Computed values

Se (#139) by vdW-DF-cx => volume 23 Å³/atom; vs measured: Se (P21/c): volume = 29.25 Å³/atom (150 K, diffraction)
CdMgZnS3 (#9) by PET-OMAD-S (machine-learned potential) => volume 22 Å³/atom
BaCa5Sr3Mg3 (#35) by DFT (PBEsol) => volume 40 Å³/atom
NaRhSe2 (#166) by PET-OMAD-S (machine-learned potential) => volume 20 Å³/atom
NaN3 (#12) by DFT (PBEsol) => volume 14 Å³/atom
TaW2S4 (#12) by PET-OMat-S (machine-learned potential) => volume 17 Å³/atom
Na2SiGeH6 (Pm) by DFT (PBEsol) => volume 13 Å³/atom
CaNi3In2 (P6/mmm) by DFT-LDA => volume 17 Å³/atom
CaBi2 (#63) by DFT-LDA => volume 29 Å³/atom; vs measured: volume = 30.82 Å³/atom (diffraction)
Zn4SeTe3 (#160) by DFT (PBEsol) => volume 26 Å³/atom
RbNaCdO2 (#12) by DFT (PBEsol) => volume 18 Å³/atom
chalcostibite CuSbS2, under an applied pressure of 4 GPa by BEEF-vdW => volume 20 Å³/atom; vs measured: CuSbS2 (Pnma) at ambient pressure: volume = 20.69 Å³/atom (diffraction)
SnBrI3 (#4), under an applied pressure of 1 GPa by HSE06+D3(BJ) => volume 38 Å³/atom
GeF4 (#217), under an applied pressure of 2 GPa by PBEsol+D3(BJ) => volume 14 Å³/atom; vs measured: GeF4 (I-43m) at ambient pressure: volume = 16.50 Å³/atom (diffraction)
CeFeGe3 (#107), under an applied pressure of 2.5 GPa by SCAN+rVV10 => volume 17 Å³/atom
Cd4S3Te (R3m) by DFT-LDA => volume 26 Å³/atom
Ti3Rh (Fm-3m) by HSE12s (remark: not the ground state; doubtful: the cells may be in different spin or electronic states, so their differences needn't come from the stated change) => volume 16 Å³/atom
Sc4Sb3S (#65) by DFT (PBEsol) => volume 23 Å³/atom
MgLaYAl (#216) by DFT (PBEsol) => volume 26 Å³/atom
Na2BrF (#123) by DFT (r2SCAN) => volume 21 Å³/atom
tetragonal CaCl2 by DFT (PBEsol) => volume 28 Å³/atom; vs measured: CaCl2 (Pnnm): volume = 28.09 Å³/atom (diffraction)
zinc-blende AlP by BLYP => volume 22 Å³/atom
SnO2 (#87) by hybrid DFT (HSE06) => volume 15 Å³/atom; vs measured: SnO2 (P42/mnm): volume = 11.92 Å³/atom (diffraction)
AlPS4 (I-4) by PET-OMAD-S (machine-learned potential) => volume 22 Å³/atom; vs measured: AlPS4 (P222): volume = 23.99 Å³/atom (diffraction)